cubic aluminium phosphide was studied in HSE06@PBE, where its theoretical band-gap energy equals 2.35 eV. Experimentally, AlP (F-43m) has a band gap of 2.45 eV (300 K). Cd2 S1 Se1 [P3m1] (P3m1 order with 25% unlike pairs) was studied in PBE0@PBE, where its theoretical band-gap energy equals 2.28 eV. AlN (aluminium nitride) [F-43m] (+1.5% uniaxial strain along [111], other dimensions held) was studied in GGA-PBE, where its theoretical band-gap energy equals 3.26 eV. Measurements on unstrained AlN (zincblende, F-43m) find a band gap of 5.34 eV. Within GGA-PBE, FePO₄ (iron(III) phosphate) [Cmcm] (+2% biaxial strain in the (001) plane, other dimensions held) is found to have a theoretical band-gap energy of 0.00 eV. Within HSE06@PBE, Ge2 Si1 [P3m1] (-0.75% uniaxial strain along [11-20]) is found to have a theoretical band-gap energy of 0.91 eV. YSc₃GaN₅ (yttrium scandium gallium nitride) [Cm] was studied in GGA-PBEsol, where its theoretical band-gap energy equals 0.38 eV. AgCrS₂ (silver chromium disulfide) [R3m] (+1.5% uniaxial strain along [1-100]) was studied in GGA-PBEsol, where its theoretical band-gap energy equals 0.51 eV. Within GW (G0W0@PBE), ZrHfO₄ (zirconium hafnium oxide) [I-4m2] (+3% biaxial strain in the (001) plane, other dimensions held) is found to have a theoretical band-gap energy of 5.56 eV. Within rev-vdW-DF2, Mo₃SnS₈ (molybdenum tin sulfide) [P-6m2] (+1% biaxial strain in the (0001) plane) is found to have a theoretical band-gap energy of 0.00 eV. H2NiO2 [P-3m1] (at 0.5 GPa) was studied in B3LYP, where its theoretical band-gap energy equals 4.58 eV. Measurements on H2NiO2 (P-3m1) find an optical gap of 3.7 eV (approximate, p-type, discharged electrode material, optical absorption). Within DFT-LDA, 2H-WSSe is found to have a theoretical band-gap energy of 0.74 eV. Experiment gives WSSe (P3m1) an optical gap of 1.89 eV (film, 1 layer, 4 K, reflectance contrast and photoluminescence). Within r²SCAN, HfSTe [P3m1] (+2% uniaxial strain along [11-20], other dimensions held) is found to have a theoretical band-gap energy of 0.00 eV. Within GGA-PBEsol, Ba₃TaTi₂O₉ (barium tantalum titanium oxide) [Cmmm] (-1% uniaxial strain along [001]) is found to have a theoretical band-gap energy of 0.00 eV. Within GGA-PBE, Pd3HgCd3Sn [Pm] is found to have a theoretical band-gap energy of 0.00 eV. A 2D sheet of MoTe₂ (molybdenum(IV) telluride) (+1.5% biaxial strain in its plane) was studied in GGA-PBE, where its theoretical band-gap energy equals 0.96 eV. AuAg2CuIn [R3m] was studied in r²SCAN, where its theoretical band-gap energy equals 0.00 eV. Within DFT-LDA, intermetallic TiWCu₃Ni₃ [Pmm2] is found to have a theoretical band-gap energy of 0.00 eV. ZrTi3O8 [Cmmm] was studied in r²SCAN, where its theoretical band-gap energy equals 2.33 eV. Al3PAsSb [P3m1] (+2% uniaxial strain along [11-20]) was studied in SCAN, where its theoretical band-gap energy equals 0.69 eV. A 2D sheet of Sb₂Se₃ (antimony(III) selenide) was studied in rSCAN, where its theoretical band-gap energy equals 0.96 eV. S5 Se3 Ta2 W2 [Cm] was studied in optB88-vdW, where its theoretical band-gap energy equals 0.00 eV. TiPtTe4 [P2/m] (at 4 GPa) was studied in r²SCAN+D3(BJ), where its theoretical band-gap energy equals 0.00 eV. Within HSE06+D3(BJ)-ATM, Mg₂CdZnO₄ (magnesium cadmium zinc oxide) [C2/m] (+2% biaxial strain in the (100) plane, other dimensions held) is found to have a theoretical band-gap energy of 2.20 eV. Within LAK, Ca2PbCl6 [P-3m1] is found to have a theoretical band-gap energy of 4.58 eV.